Relaxed structures from a DFT study of Ta on Ti's site in BaTiO3 (R3m)

They can include metastable forms and reference structures, such as a clean host or a free molecule. Learned potentials proposed many of the starting structures, and made any amorphous part.

A periodic cell (Ba12O36TaTi11, charge +1), relaxed in r2SCAN with forces of up to 0.12 eV/Å left:
60
Lattice="-5.6797 6.5584 -4.6628 2.8399 8.198 4.6628 5.6797 6.5584 -4.6628" pbc="T T T"
O -2.842 9.816 -6.897
O 2.844 9.801 -6.89
O -1.41 12.309 -6.908
O 1.416 12.304 -6.906
O 0.004 14.754 -6.91
O 1.447 17.233 -6.9
Ta 0.003 13.114 -5.802
O -2.836 6.538 -4.563
O 2.839 6.547 -4.576
O -1.385 9.044 -4.566
O 1.393 9.038 -4.579
O 4.288 9.029 -4.576
O 0.003 11.484 -4.585
Ba 2.871 11.457 -4.637
O -1.422 13.942 -4.589
O 1.423 13.941 -4.588
O 4.227 13.962 -4.569
O 2.837 16.362 -4.563
Ti 5.686 9.83 -3.575
Ti 0 9.77 -3.534
Ti 2.89 14.78 -3.539
Ba 0.002 3.282 -2.329
Ba -2.82 8.211 -2.328
O 0.002 8.202 -2.253
Ba 2.823 8.211 -2.328
Ba 0 13.114 -2.283
Ba 5.68 13.106 -2.322
O 4.278 15.581 -2.25
Ba 2.835 18.012 -2.329
O -1.386 5.763 -2.228
O 1.393 5.771 -2.236
O -1.442 10.681 -2.243
O 1.448 10.676 -2.241
O 4.236 10.676 -2.241
O -2.834 13.097 -2.239
O 2.837 13.096 -2.243
O -1.394 15.587 -2.239
O 1.393 15.59 -2.242
Ti -2.841 11.48 -1.252
Ti 2.84 11.478 -1.251
Ti -0.006 16.388 -1.251
Ti 0.004 6.528 -1.236
Ti 5.684 16.398 -1.231
Ba 2.815 4.899 0.023
Ba 0 9.849 0.001
Ba 5.681 9.874 0.02
Ba 2.837 14.742 0.005
Ba -2.837 14.752 -0.003
O 1.393 2.479 0.092
O 0.003 4.909 0.087
O 1.454 7.401 0.097
O 2.847 9.803 0.1
O -1.394 12.31 0.101
O 1.398 12.31 0.097
O 4.284 12.316 0.094
O 7.076 12.319 0.09
Ti 2.789 8.223 1.122
Ti -0.001 13.113 1.086
Ti 5.682 13.117 1.08
O 1.405 9.023 2.408

A periodic cell (Ba26O78TaTi25, charge +1), relaxed in r2SCAN:
130
Lattice="-2.8399 11.4772 -4.6628 -8.5196 -1.6396 -9.3255 -5.6797 6.5584 9.3255" pbc="T T T"
O -9.917 4.109 -11.558
O -9.955 9.024 -11.558
Ta -11.361 9.836 -10.479
Ba -8.488 8.177 -9.304
O -8.526 3.255 -9.227
O -9.973 5.762 -9.221
O -11.362 8.2 -9.237
O -12.782 10.66 -9.236
O -9.941 10.657 -9.238
O -7.138 10.67 -9.222
O -14.196 13.084 -9.228
Ti -8.522 1.647 -8.25
Ti -11.362 6.507 -8.206
Ti -8.477 11.498 -8.206
Ba -8.512 4.917 -6.988
Ba -5.674 9.83 -6.992
O -8.525 -0.012 -6.893
O -9.97 2.478 -6.894
O -7.078 2.472 -6.894
O -11.361 4.909 -6.911
O -5.677 4.892 -6.897
O -12.799 7.393 -6.897
O -9.918 7.393 -6.898
O -7.121 7.391 -6.895
Ba -11.359 9.837 -6.943
O -8.523 9.812 -6.898
O -12.755 12.31 -6.899
O -9.963 12.307 -6.897
Ti -11.36 3.274 -5.909
Ti -5.681 3.28 -5.916
Ti -8.519 8.195 -5.913
Ti -11.357 13.116 -5.914
Ba -11.358 6.561 -4.654
Ba -5.676 6.555 -4.662
Ba -14.195 11.474 -4.656
Ba -8.523 11.476 -4.655
O -5.686 1.6 -4.559
Ba -8.519 1.675 -4.64
O -9.918 4.118 -4.57
O -7.123 4.114 -4.565
O -4.235 4.107 -4.567
O -8.519 6.536 -4.567
O -12.755 9.031 -4.563
O -9.965 9.031 -4.561
O -7.078 9.03 -4.567
O -4.28 9.03 -4.567
O -11.36 11.448 -4.561
O -5.683 11.449 -4.567
O -15.594 13.946 -4.567
O -12.8 13.948 -4.568
O -9.918 13.952 -4.569
Ti -8.518 4.927 -3.582
Ti -2.838 4.912 -3.586
Ti -11.36 9.832 -3.571
Ti -5.691 9.829 -3.586
Ti -14.188 14.747 -3.587
Ba -11.357 3.288 -2.328
Ba -5.68 3.284 -2.329
Ba -14.197 8.194 -2.332
Ba -8.521 8.198 -2.327
Ba -2.838 8.164 -2.335
Ba -11.359 13.115 -2.33
Ba -5.711 13.128 -2.335
O -4.25 0.823 -2.247
O -2.842 3.242 -2.237
O -8.521 3.254 -2.236
O -12.759 5.751 -2.234
O -9.964 5.754 -2.235
O -7.077 5.753 -2.238
O -4.283 5.751 -2.234
O -11.362 8.172 -2.23
O -5.678 8.171 -2.234
O -12.804 10.669 -2.23
O -9.919 10.671 -2.231
O -7.124 10.67 -2.232
O -4.249 10.666 -2.233
O -14.201 13.089 -2.231
O -8.521 13.091 -2.232
O -12.756 15.588 -2.232
Ti -5.685 6.554 -1.255
Ti -14.195 11.474 -1.254
Ti -8.526 11.469 -1.253
Ti -2.832 1.638 -1.244
Ti -11.359 6.556 -1.249
Ba -8.521 4.921 -0.002
Ba -2.843 4.908 -0.005
Ba -11.36 9.833 0.005
Ba -5.71 9.819 0.021
Ba -8.528 14.759 -0.003
O -4.287 2.47 0.093
O -1.402 2.469 0.097
O -11.362 4.89 0.101
O -5.679 4.895 0.094
O -12.81 7.391 0.103
O -9.918 7.392 0.099
O -7.125 7.392 0.097
O -4.229 7.403 0.102
O -8.52 9.812 0.099
O -12.752 12.307 0.1
O -9.957 12.306 0.1
O -7.062 12.315 0.105
O -11.356 14.727 0.098
Ti -5.686 3.279 1.076
Ti -8.523 8.194 1.083
Ti -11.35 13.107 1.082
Ti -5.722 13.14 1.12
Ba -11.335 6.57 2.33
Ba -5.688 6.556 2.332
Ba -8.52 11.47 2.337
O -7.123 4.112 2.424
O -4.233 4.12 2.429
O -8.521 6.531 2.429
O -9.964 9.028 2.429
O -7.074 9.032 2.427
O -5.676 11.454 2.428
O -9.904 13.947 2.429
O -7.107 13.943 2.416
O -8.514 16.362 2.428
Ti -8.515 4.91 3.406
Ti -5.677 9.837 3.414
Ti -8.523 14.758 3.419
Ba -8.511 8.197 4.659
O -7.076 5.751 4.76
O -4.28 5.75 4.755
O -5.679 8.17 4.757
O -7.121 10.667 4.759
O -8.515 13.087 4.754
Ti -5.675 6.557 5.738
O -7.13 7.387 7.092
Ba -5.679 6.555 9.308

A periodic cell (Ba12O36TaTi11, charge +1), relaxed in HSE06 with forces of up to 0.13 eV/Å left:
60
Lattice="-5.6797 6.5584 -4.6628 2.8399 8.198 4.6628 5.6797 6.5584 -4.6628" pbc="T T T"
O -2.843 9.799 -6.878
O 2.844 9.779 -6.872
O -1.408 12.31 -6.874
O 1.412 12.308 -6.87
O 0.003 14.747 -6.875
O 1.46 17.243 -6.882
Ta 0 13.112 -5.821
Ba 2.877 11.452 -4.659
O 2.84 6.527 -4.559
O 1.379 9.046 -4.561
O 4.296 9.033 -4.558
O 0.003 11.486 -4.562
O -1.418 13.941 -4.566
O 1.423 13.938 -4.565
O 4.214 13.97 -4.551
O -2.838 6.523 -4.542
O -1.37 9.054 -4.544
O 2.837 16.345 -4.544
Ti 0 9.778 -3.58
Ti 5.678 9.832 -3.616
Ti 2.881 14.774 -3.588
Ba -2.819 8.213 -2.351
Ba 2.824 8.211 -2.354
Ba 0.001 13.115 -2.292
Ba 5.681 13.107 -2.344
Ba 2.837 18.012 -2.347
O -1.376 5.77 -2.212
O 1.378 5.778 -2.219
O 0.002 8.199 -2.242
O -1.454 10.688 -2.223
O 1.461 10.683 -2.223
O 4.223 10.684 -2.222
O -2.834 13.084 -2.221
O 2.838 13.082 -2.226
O -1.382 15.594 -2.22
O 1.382 15.598 -2.221
O 4.285 15.584 -2.238
Ti 0 6.538 -1.283
Ti -2.84 11.485 -1.288
Ti 2.841 11.483 -1.288
Ti -0.006 16.388 -1.287
Ti 5.687 16.388 -1.283
Ba 2.808 4.897 0.003
Ba 0.001 9.853 -0.021
Ba 5.681 9.881 -0.002
Ba 2.838 14.742 -0.017
O 1.38 2.487 0.118
O 0.001 4.897 0.101
O 1.468 7.409 0.112
O 2.847 9.786 0.117
O -1.382 12.317 0.124
O 1.388 12.317 0.118
O 4.296 12.323 0.114
O 7.066 12.326 0.114
Ti 0 13.114 1.048
Ti 5.681 13.117 1.041
Ti 2.799 8.218 1.072
Ba 2.843 11.479 2.317
O 1.401 9.025 2.421
Ba 2.842 8.195 4.65

A periodic cell (Ba12O36TaTi11, net moment 1 μB), relaxed in HSE06 with forces of up to 0.21 eV/Å left:
60
Lattice="-5.6797 6.5584 -4.6628 2.8399 8.198 4.6628 5.6797 6.5584 -4.6628" pbc="T T T"
O -2.85 9.801 -6.878
O 2.83 9.803 -6.872
O -1.39 12.293 -6.899
O 1.43 12.295 -6.895
O 0.026 14.736 -6.916
O 1.46 17.229 -6.882
Ta -0.006 13.12 -5.816
O -2.857 6.532 -4.551
O 4.292 9.039 -4.557
O 0.014 11.462 -4.583
Ba 2.879 11.459 -4.646
O -1.356 13.917 -4.634
O 1.44 13.924 -4.584
O 4.226 13.964 -4.55
O 1.388 18.874 -4.551
O 2.845 6.535 -4.546
O -1.377 9.048 -4.542
O 1.376 9.039 -4.539
O 2.838 16.335 -4.528
Ti -0.002 9.781 -3.571
Ti 5.674 9.833 -3.61
Ti 2.895 14.734 -3.556
Ba -2.814 8.208 -2.332
Ba 2.833 8.209 -2.322
O 4.251 10.692 -2.261
Ba 0.019 13.105 -2.299
Ba 5.665 13.102 -2.335
Ba 2.838 18.001 -2.345
O -1.37 5.773 -2.211
O 1.395 5.771 -2.223
O 0.012 8.194 -2.238
O -1.439 10.67 -2.22
O 1.452 10.693 -2.249
O -2.829 13.046 -2.207
O 2.839 13.126 -2.246
O -1.4 15.599 -2.233
O 1.358 15.599 -2.216
O 4.275 15.591 -2.228
Ti 0.026 6.547 -1.268
Ti -2.84 11.465 -1.267
Ti -0.015 16.395 -1.275
Ti 5.68 16.399 -1.263
Ti 2.841 11.399 -1.24
Ba 2.816 4.901 0.012
Ba 0.008 9.846 -0.006
O 2.852 9.934 0.007
Ba 5.678 9.865 -0.001
Ba 2.832 14.732 -0.016
Ba 8.512 14.755 -0.004
O 1.386 2.487 0.104
O 0.016 4.892 0.097
O 1.434 7.392 0.08
O -1.389 12.316 0.118
O 1.369 12.345 0.108
O 4.31 12.343 0.107
Ti 5.686 13.125 1.048
Ti -0.017 13.122 1.07
Ti 2.787 8.188 1.153
Ba 2.828 11.492 2.303
O 1.358 9.064 2.448

A periodic cell (Ba12O36TaTi11, charge +1), relaxed in DD-RSH-CAM:
60
Lattice="-5.6797 6.5584 -4.6628 2.8399 8.198 4.6628 5.6797 6.5584 -4.6628" pbc="T T T"
O -2.843 9.793 -6.876
O 2.846 9.772 -6.869
O -1.399 12.314 -6.88
O 1.404 12.309 -6.875
O 0.003 14.74 -6.88
O 1.462 17.246 -6.879
Ta 0 13.113 -5.825
Ba 2.872 11.456 -4.66
O 2.842 6.524 -4.555
O 1.374 9.049 -4.554
O 4.301 9.035 -4.554
O 0.002 11.48 -4.565
O -1.423 13.942 -4.566
O 1.428 13.942 -4.565
O -2.839 6.517 -4.54
O -1.366 9.058 -4.54
O 4.209 13.971 -4.549
O 2.835 16.337 -4.539
Ti 0.002 9.779 -3.58
Ti 5.679 9.836 -3.62
Ti 2.881 14.773 -3.588
Ba -2.82 8.214 -2.35
Ba 2.823 8.213 -2.351
Ba 0.003 13.116 -2.297
Ba 5.68 13.107 -2.345
Ba 2.838 18.01 -2.349
O -1.372 5.773 -2.212
O 1.373 5.781 -2.218
O 0.001 8.192 -2.24
O -1.458 10.69 -2.218
O 1.465 10.685 -2.218
O 4.22 10.685 -2.22
O -2.835 13.078 -2.219
O 2.838 13.077 -2.223
O -1.379 15.596 -2.216
O 1.378 15.6 -2.215
O 4.291 15.585 -2.235
Ti 0.001 6.541 -1.289
Ti -2.84 11.485 -1.293
Ti 2.841 11.484 -1.292
Ti -0.007 16.388 -1.293
Ti 5.688 16.385 -1.288
Ba 2.81 4.898 -0.002
Ba 0.001 9.853 -0.024
Ba 5.68 9.878 -0.002
Ba 2.839 14.742 -0.02
O 1.376 2.489 0.121
O 0 4.891 0.103
O 1.473 7.409 0.116
O 2.849 9.778 0.121
O -1.378 12.322 0.125
O 1.382 12.32 0.119
O 4.301 12.324 0.115
O 7.062 12.327 0.117
Ti 0.002 13.117 1.046
Ti 5.68 13.118 1.038
Ti 2.8 8.218 1.073
Ba 2.846 11.48 2.311
O 1.396 9.026 2.423
Ba 2.844 8.197 4.64

A periodic cell (Ba12O36TaTi11, net moment 1 μB), relaxed in DD-RSH-CAM with forces of up to 0.13 eV/Å left:
60
Lattice="-5.6797 6.5584 -4.6628 2.8399 8.198 4.6628 5.6797 6.5584 -4.6628" pbc="T T T"
O -2.852 9.795 -6.875
O 2.829 9.797 -6.866
O -1.385 12.295 -6.9
O 1.43 12.294 -6.893
O 0.025 14.728 -6.912
O 1.469 17.227 -6.875
Ta -0.005 13.118 -5.813
Ba 2.877 11.466 -4.657
O 4.3 9.043 -4.551
O 0.012 11.452 -4.579
O -1.35 13.912 -4.635
O 1.449 13.928 -4.58
O -2.86 6.533 -4.548
O 2.848 6.532 -4.544
O 1.372 9.039 -4.542
O -1.372 9.051 -4.541
O 4.221 13.968 -4.546
O 2.836 16.326 -4.525
Ti 0.002 9.777 -3.576
Ti 5.681 9.834 -3.612
Ti 2.897 14.729 -3.555
Ba 2.834 18.003 -2.353
Ba -2.813 8.202 -2.338
Ba 2.827 8.211 -2.321
O 1.455 10.696 -2.255
O 4.242 10.696 -2.263
Ba 0.022 13.106 -2.295
Ba 5.67 13.102 -2.341
O -1.356 5.779 -2.206
O 1.391 5.773 -2.227
O 0.009 8.189 -2.24
O -1.445 10.667 -2.213
O -2.832 13.034 -2.198
O 2.841 13.12 -2.245
O -1.401 15.602 -2.234
O 1.351 15.604 -2.212
O 4.278 15.594 -2.223
Ti 0.041 6.556 -1.266
Ti -2.834 11.461 -1.265
Ti -0.021 16.394 -1.282
Ti 5.675 16.404 -1.265
Ti 2.84 11.396 -1.247
Ba 2.814 4.903 0.007
Ba 0.016 9.848 -0.009
O 2.849 9.949 -0.003
Ba 5.675 9.868 -0.002
Ba 2.827 14.729 -0.024
O 1.382 2.487 0.106
O 0.016 4.88 0.1
O 1.425 7.388 0.073
O -1.384 12.317 0.125
O 4.316 12.349 0.105
O 7.063 12.317 0.114
O 1.36 12.353 0.116
Ti 5.684 13.125 1.044
Ti -0.021 13.131 1.069
Ti 2.788 8.191 1.157
Ba 2.83 11.493 2.291
O 1.346 9.068 2.461
Ba 2.838 8.191 4.653
